According to GFN1-xTB (tight binding), SnSi4Ge5 (I-4m2) (remark: doubtful: the gap is so narrow that the bands may be inverted) has a hole effective mass mh* harmonically averaged over directions of 0.145 m₀. At the PET-OMat-S (machine-learned potential) level, TaNbC2 (P-6m2) (-2.4% biaxial (0001) strain at constant perpendicular cell length) shows a lowest zone-centre optic mode frequency (negative when imaginary) of 138.3 cm⁻¹. At the PBE level, WAl (R-3m) (on the lattice of TiAl) shows a computed band-gap energy of 0.0 eV. At the PBE level, HZO (C2/m) shows an atomic volume of 14 Å3/atom. At the PBEsol level, Al4P3As (R-3m) shows a ΔEf of -0.3 eV per atom. According to PBEsol, SnZrO3 (R3m) ((0001) in-plane biaxial strain of +1%) has a strain perpendicular to the (0001) plane of -1.116 %. At the PET-OMAD-S (machine-learned potential) level, TiNbN2 (P-6m2) (+3% uniaxial deformation along [0001]) shows an atomic volume of 10 Å3/atom. At the EAM (force field) level, FeCo2 (P-6m2) ((0001) in-plane biaxial strain of +2.4%) shows an E(ε) − E(0) of 11.45 meV atom⁻¹ and a direction-averaged in-plane stress σip (positive for tension) of 6.410 GPa. According to PBE0@PBE, Sr2HfZrO6 (Pmma) has a computed band-gap energy of 6.3 eV. According to PBEsol, zinc-blende GeC (F-43m) (remark: without LO-TO splitting) has a maximum zone-center phonon frequency (no LO-TO splitting) of 660 cm⁻¹. According to PBEsol, La2AlAs3 (P-6m2) has an atomic volume of 25 Å3/atom. At the RPBE level, Fe2CoNiB2 (Fmm2) (+2.25% biaxial strain in the (001) plane) shows a DOS near EF (about ±0.2 eV) of 0.961 states/eV per atom, a DOS spin polarization near EF of -39.33 % and a maximum site-projected spin moment of 1.758 μ_B. At the PBEsol level, a nanosheet of lead selenide shows a conduction band minimum below the vacuum level of 3.3 eV. At the PET-OMat-S (machine-learned potential) level, MoO2Se (P4/mmm) (under 5 GPa pressure) shows an atomic volume of 18 Å3/atom. At the r2SCAN level, cesium silver antimony chloride double perovskite (Fm-3m) shows an atomic volume of 31 Å3/atom. In the lab, it shows a volume of 30.32 Å³/atom (213 K, diffraction). According to PET-OMAD-S (machine-learned potential), half-Heusler MgAuSn has a ΔEf of -0.5 eV per atom. According to PBE+D3(BJ), BaZrTe6 (Amm2) has a distance from zirconium to the furthest atom in its first coordination sphere of 3.195 Å. At the MS2 level, V2Se5 (I4/mmm) shows a DOS near EF (about ±0.2 eV) of 0.708 states/eV per atom. At the PBEsol level, α-cristobalite silica (P41212) shows an atomic volume of 15 Å3/atom. Measurements on it find a volume of 14.40 Å³/atom (338 K, diffraction). At the PBE level, indium niobate (Cmmm) (remark: without LO-TO splitting) shows a maximum zone-center phonon frequency (no LO-TO splitting) of 756 cm⁻¹. When InNbO4 (P2/c) is measured, the highest zone-centre phonon is 817 cm⁻¹ (powder, Raman spectroscopy). At the PBEsol level, Tl2TeCl6 (Fm-3m) (-2% uniaxial deformation along [001]) shows a computed smallest valence-to-conduction band gap at the same k-point of 2.439 eV. According to PBEsol, BaSrF4 (P4/nmm) (-0.5% biaxial strain in the (001) plane) has a cell parameter a of 4.175 Å, a c of 12.02 Å, a density of 4.769 g cm⁻³, a ⟨dNN⟩ of 2.557 Å, a shortest center-to-vertex distance in the Sr coordination polyhedron of 2.522 Å and a distance from strontium to the furthest atom in its first coordination sphere of 2.526 Å. According to PET-OMAD-S (machine-learned potential), a nanosheet of zirconium ditelluride (ε = +1% along the shortest lattice translation, zero transverse strain) has an E(ε) − E(0) of 0.645 meV atom⁻¹ and a uniaxial stress (tension positive) of 0.443 N/m. At the HSEsol level, Cu3TeS3Cl (R3m) ((11-20) in-plane biaxial strain of +1%) shows a computed band-gap energy of 1.6 eV. At the r²SCAN+rVV10 level, PtNiGe2 (Pmn21) shows a DOS near EF (about ±0.2 eV) of 0.318 states/eV per atom. According to PET-OMat-S (machine-learned potential), TiNiCu (I4mm) (-1% uniaxial deformation along [110]) has an atomic volume of 13 Å3/atom. At the r2SCAN level, MgZnO2 (P4/mmm) (+3% biaxial strain in the (001) plane, other dimensions held) shows an E(ε) − E(0) of 19.07 meV atom⁻¹ and a direction-averaged in-plane stress σip (positive for tension) of 10.04 GPa. At the CHGNet 0.3.0 (machine-learned potential) level, AlGaB4N6 (Pm) (-1% biaxial strain in the (001) plane) shows an atomic volume of 7 Å3/atom. According to SevenNet-l3i5 (machine-learned potential), Cd5ZnS5Se (P2) (ε = +3% along [001], all other strain components zero) has an E(ε) − E(0) of 5.053 meV atom⁻¹ and a stress along the uniaxial loading direction (positive for tension) of 2.092 GPa. At the MACE-MPA-0 (machine-learned potential) level, La2ScBiO6 (Fm-3m) (remark: without LO-TO splitting) shows a maximum zone-center phonon frequency (no LO-TO splitting) of 746 cm⁻¹. At the HSE06@PBE level, B3 aluminum phosphide shows a computed band-gap energy of 2.3 eV. When it is measured, the band gap is 2.45 eV (zincblende, 298 K, indirect). At the vdW-DF-cx level, NiPS3 (C2/m) (+3% biaxial strain in the (001) plane, other dimensions held) shows a maximum site-projected spin moment of 1.045 μ_B. When unstrained NiPS3 (monoclinic layered honeycomb, C2/m) is measured, the ordered moment is 1.05 μB (for Ni, quoted from earlier experiment).